Q: What does DFT-r2SCAN give for hcp Y in P63/mmc?
A: The frequency of the lowest Γ-point optical mode (negative values denote imaginary frequencies) is 87.13 cm^-1.

Task: estimate the MACE-MPA-0+D3(BJ) (machine-learned potential) result for tetragonal ordered Sn0.5Ge0.5O2 in P-42_1m.
Answer: ΔE_f -1.88 eV atom⁻¹

Q: What does MACE-MPA-0 (machine-learned potential) give for CaSrSn2O6 in P4/mmm?
A: The frequency of the lowest Γ-point optical mode (negative values denote imaginary frequencies) is -198.1 cm^-1.

Q: What does Stillinger-Weber (force field) give for trigonal ordered HgSe0.5Te0.5 in P3m1?
A: The volume per atom is 30.8 Å^3/atom.

Task: estimate the DFT-HSE06 result for trigonal PbMg2SSe2 in P-3m1.
Answer: calculated min. direct gap 2.200 eV

Q: What does DFT-PBE give for trigonal TiSi3O8 in P3?
A: The calculated VBM–CBM gap is 4.23 eV.

Q: What does LAK give for rutile NiF2 in P4_2/mnm (biaxially strained by -1.2% in the (001) plane)?
A: The total magnetic moment per atom is 0.00 Bohr magnetons per atom.

Q: What does DFT-r2SCAN give for orthorhombic FeCo3Si2O8 in Imma?
A: The total magnetic moment per atom is 0.07 Bohr magnetons per atom.

Task: estimate the PET-OMat-S (machine-learned potential) result for L12 Pt3Sn in Pm-3m (at 4 GPa).
Answer: volume per atom 16.4 Å^3/atom
When Pt3Sn (Pm-3m) at ambient pressure is measured, the volume is 16.00 Å³/atom (diffraction).

Q: What does r2SCAN+rVV10 give for Bi2Cd in I4/mmm (remark: without LO-TO splitting)?
A: The highest-frequency Γ mode without LO–TO splitting is 98 cm^-1.

Q: What does AM05 give for Nb?
A: The DOS within ~0.2 eV of E_F is 1.485 states/eV per atom, the avg. Fermi velocity v_F is 5.710 10⁵ m/s, the intraband plasma frequency ω_p (isotropic average) is 9.413 eV and the ρ × λ (directional average) is 3.847 10⁻¹⁶ Ω m².
In experiments on it, the plasma energy is 7.91 eV (from infrared Drude fit, optical) and the product of resistivity and mean free path is 3.7 10⁻¹⁶ Ω m² (the empirical constant of Goodman and Kuhn).

Q: What does HSE06@PBE give for Mg6CdZnO8 in P4/mmm (+1.5% biaxial strain in the (001) plane, other dimensions held)?
A: The calculated VBM–CBM gap is 2.78 eV.